Calculated properties

## PtAu7 in Fm-3m, #225
PET-OMat-S (machine-learned potential) results
polycrystalline shear modulus in the Voigt-Reuss-Hill approximation: 15.92 GPa
Young's modulus E in the Hill approximation: 46.13 GPa
stiffness matrix element C11: 160.6 GPa
stiffness matrix element C12: 144.7 GPa
stiffness matrix element C44: 25.29 GPa
Poisson's ratio from the Hill-averaged bulk and shear moduli: 0.449

## InGaS2 in Pm, #6
PBE+D3(BJ) results
directionally averaged hole effective mass (harmonic mean): 0.331 m_0
polycrystalline shear modulus in the Voigt-Reuss-Hill approximation: 19.31 GPa
Young's modulus E in the Hill approximation: 48.14 GPa

## Al3P2As in Cc, #9
GFN1-xTB (tight binding) results
energy per atom referenced to the Imm2 atomic arrangement: 0.288 meV/atom

## HfGeO4 in Pnc2, #30
SevenNet-0 (machine-learned potential) results
lowest Γ-point phonon frequency excluding acoustic modes (imaginary reported as negative): 98.91 1/cm

## HfTi7Si8 in Pmmm
DFT-PBEsol results
unit cell dimension a: 3.642 angstrom
b: 7.614 angstrom
unit-cell parameter c: 8.355 angstrom
theoretical density: 5.291 g/cc
average nearest-neighbor distance ⟨d_NN⟩: 2.624 angstrom
distance from silicon to the closest atom in its first coordination shell: 2.587 angstrom

## SnGeSb2TeSe4 in Cm
DFT-r2SCAN results
formation energy from the elements: -0.2 eV per atom

## La3TiAl2O9 in Cmmm
SevenNet-0 (machine-learned potential) results
remark: without LO-TO splitting
top zone-centre optical mode: 694 1/cm

## Sn3Ge3N8 in R3, #146
DFT-PBE results
polycrystalline shear modulus in the Voigt-Reuss-Hill approximation: 58.63 GPa
Young's modulus E in the Hill approximation: 151.6 GPa
stiffness matrix element C11: 212.1 GPa
stiffness matrix element C12: 74.64 GPa
stiffness matrix element C13: 65.79 GPa

## CuAlCr4S8 in F-43m, #216
DFT (LDA) results
largest local spin magnetic moment μ_spin: 2.649 Bohr magnetons
measured: ordered moment 2.2 μB (for Cr, 2 K, powder neutron diffraction)

## GeBi2Te4 in I-4m2, #119
DFT-PBEsol results
volume: 32 Å3/atom
measured: GeBi2Te4 (R-3m): volume 29.61 Å³/atom (diffraction)

## CsSb2Se4 in P-1, #2, (001) biaxial strain, ε = +3%
DFT-PBEsol results
directionally averaged hole effective mass (harmonic mean): 0.736 m_0
elastic strain energy: 5.832 meV/atom
half-trace of the in-plane stress tensor (compression negative): 1.031 GPa

## KLuAg8Sb4 in C2/m, at 3 GPa
DFT-PBE results
electronic density of states near the Fermi level (within about 0.4 eV): 0.200 states/eV per atom